DFT results

crystal; symmetry; case; method; remark; result; lab value
Na2CuBi; Cmcm, #63; -; r2SCAN50+SOC; -; volume 25.7 Å³ per atom; -
lanthanum lutetium oxide; Pnma, #62; -; DFT (r2SCAN); -; volume 14.6 Å³ per atom; -
Ga4BAs5; I-4; -; PET-MAD-S 1.6 (machine-learned potential); -; formation energy -0.32 eV per atom; -
RbMoSO6; P312, #149; -; MACE-MPA-0 (machine-learned potential); -; "elastic constant C44 14.06 GPa; Poisson's ratio (Hill average) 0.318; longitudinal speed of sound in a polycrystal 4.643 km/s; transverse speed of sound in a polycrystal 2.398 km/s; elastic Debye temperature 324.6 K"; -
ordered HgS0.25Se0.5Te0.25; Cmmm, #65; -; LDA+U; -; density of states within about 0.2 eV of the Fermi level 0.523 states/eV per atom; -
Rh2CuGe; Fm-3m, #225; -; DFT (r2SCAN); -; "lattice constant a 5.937 Å; density 10.85 g/cm³; mean distance to the nearest neighbour 2.571 Å"; -
LiTeO3F; C2/m; -; DFT (PBEsol); -; electron effective mass 0.62 electron masses; -
ordered Ga0.75Al0.25P0.25As0.75; Pmm2, #25; -; mBEEF; doubtful: the cell may not be fully relaxed; volume 22.3 Å³ per atom; -
Zn7SeTe6; R3m; -; Stillinger-Weber (force field); -; bulk modulus 57 GPa; -
AuCd2GaTe4; I-42m, #121; -; SevenNet-0 (machine-learned potential); -; lowest optical phonon at the zone centre (negative if imaginary) 29.97 cm⁻¹; -
bismuth orthophosphate; Cmcm, #63; -; SevenNet-l3i5 (machine-learned potential); -; formation energy -1.95 eV per atom; BiPO4 (monoclinic, P21/c): formation enthalpy = -1173 kJ/mol
Mg2YSi2; P4/mmm, #123; under biaxial strain of +0.8% in the (001) plane; DFT (r2SCAN); -; "lattice constant a 4.206 Å; lattice constant c 5.772 Å; density 3.150 g/cm³; mean distance to the nearest neighbour 2.643 Å; shortest distance from Y to its first shell of neighbours 3.185 Å; longest distance from Y to its first shell of neighbours 3.185 Å"; -
YHfN2; R-3m, #166; -; DFT (r2SCAN); -; volume 12.9 Å³ per atom; -
manganese monotelluride; P4_2/mnm, #136; -; PBEsol+SOC; not the ground state; "density of states within about 0.2 eV of the Fermi level 0.379 states/eV per atom; largest spin moment on one atom 4.336 μB; largest orbital moment on one atom, in size 0.021 μB"; MnTe (NiAs type, P63/mmc): ordered moment = 5 μB (for Mn)
Zr4PdAu; Cmmm, #65; -; DFT (r2SCAN); -; "density 8.970 g/cm³; mean distance to the nearest neighbour 2.953 Å; lattice constant a 4.611 Å; lattice constant b 11.64 Å; lattice constant c 4.609 Å; mean distance from the Au site to its 12 nearest neighbours 3.056 Å"; -
MnPd5; P4/mmm; -; DFT (PBEsol); not the ground state; formation energy -0.05 eV per atom; -
Sc3Al2N5; I4/mmm; -; hybrid DFT (HSE06); -; computed band gap 1.32 eV; -
Ba2PSbO6; Fm-3m, #225; -; DFT (PBEsol); -; elastic Debye temperature 469.9 K; -
RuAu3; Pm-3m; -; r2SCAN+rVV10; doubtful; density of states within about 0.2 eV of the Fermi level 1.319 states/eV per atom; -
α-dilithium oxide; -; uniaxial strain ∥ [110]: +2.4%; PBEsol+D3; -; volume 8.0 Å³ per atom; unstrained Li2O (Fm-3m): volume = 8.23 Å³/atom (diffraction)
MgRhNi2C; P4/mmm, #123; -; DFT (r2SCAN); -; formation energy -0.20 eV per atom; -
Ca4Ga6O13; I-43m; -; hybrid DFT (HSE06); -; formation energy -2.36 eV per atom; -
CZSiS; Pmn2_1, #31; at a pressure of 10 GPa; DFT (r2SCAN); -; "lattice constant a 7.072 Å; lattice constant b 6.196 Å; lattice constant c 5.961 Å; density 4.435 g/cm³; mean distance to the nearest neighbour 2.144 Å; shortest distance from Cu to its first shell of neighbours 2.193 Å"; "Cu2ZnSiS4 (orthorhombic, Pmn21) at ambient pressure: density = 3.964 g/cm³ (calculated from X-ray cell); Cu2ZnSiS4 (Pmn21): a = 7.437, b = 6.4, c = 6.139 Å (296 K, diffraction, on the paper's own axes)"
Ga2S2Te; R3m; -; r2SCAN+rVV10; -; formation energy -0.49 eV per atom; -